Simulation summary

| Crystal | Space group | System | Method | Cell volume per atom [Å^3/atom] | measured |
|---|---|---|---|---|---|
| InLi<sub>2</sub>Ca | Fm-3m | - | DFT (r2SCAN) | 22 | - |
| LiH<sub>3</sub>O<sub>2</sub> | C2/m | - | r²SCAN+D3(BJ) | 7 | volume = 7.59 Å³/atom (diffraction) |
| HfScP<sub>2</sub> | I4<sub>1</sub>/amd | - | DFT (r2SCAN) | 18 | - |
| CaRuN | P42/mmc | - | DFT-PBEsol | 15 | - |
| half-Heusler TiPtGe | F-43m | -1% uniaxial strain along [001] | PET-OMat-S (machine-learned potential) | 18 | - |
| ordered AgGaS<sub>1.5</sub>Te<sub>0.5</sub> | C2 | ε<sub>biax</sub> = +3% in the (001) plane | DFT (r2SCAN) | 24 | - |
| ordered Sn<sub>0.25</sub>Ge<sub>0.5</sub>Si<sub>0.25</sub>O<sub>2</sub> | P-4 | - | r²SCAN+D3(BJ)-ATM | 16 | - |
| TaAgZn2 | P4mm | - | DFT-PBEsol | 15 | - |
| PtIr | P4/mmm | - | optB86b-vdW | 15 | - |
| GaSrP | P4/nmm | - | DFT (r2SCAN) | 27 | - |
| Cd<sub>2</sub>BeTe<sub>3</sub> | P3m1 | - | DFT (r2SCAN) | 31 | - |
| titanium monoselenide | P6<sub>3</sub>/mmc | - | DFT (r2SCAN) | 17 | volume = 17.06 Å³/atom (diffraction) |
| PbInSb | P6<sub>3</sub>mc | - | DFT (r2SCAN) | 32 | - |
| InHSe | P-1 | - | PET-MAD-S 1.6+D3(BJ) (machine-learned potential) | 24 | - |
| AlGaInSb<sub>3</sub> | Pmm2 | - | PET-OMat-S (machine-learned potential) | 32 | - |
| TiTaNb6 | Amm2 | - | DFT-PBEsol | 17 | - |
| Ga<sub>7</sub>P<sub>2</sub>As<sub>3</sub>Sb<sub>2</sub> | R3m | - | PET-OMAD-S+D3(BJ) (machine-learned potential) | 23 | - |
| Rb3LaBr6 | C2/m | - | SevenNet-0 (machine-learned potential) | 44 | - |
| CuAu-type CuInS<sub>2</sub> | - | - | PET-OMAD-S (machine-learned potential) | 21 | CuInS2 (I-42d): volume = 21.04 Å³/atom (diffraction) |
| Al<sub>4</sub>Ni<sub>5</sub>Si | P4/mmm | - | hybrid DFT (HSE06) | 12 | - |
| dicopper tin trisulfide | Imm2 | - | PET-OMAD-S (machine-learned potential) | 20 | Cu2SnS3 (Cc): volume = 20.11 Å³/atom (diffraction) |
| NiSc | Pm-3m | - | DFT-PBEsol | 15 | volume = 15.94 Å³/atom (diffraction) |
| rock-salt InP | Fm-3m | - | M06-SX | 20 | InP (F-43m): volume = 25.03 Å³/atom (diffraction) |
| Hg<sub>2</sub>MgS<sub>3</sub> | Cmc2<sub>1</sub> | - | hybrid DFT (HSE06) | 25 | - |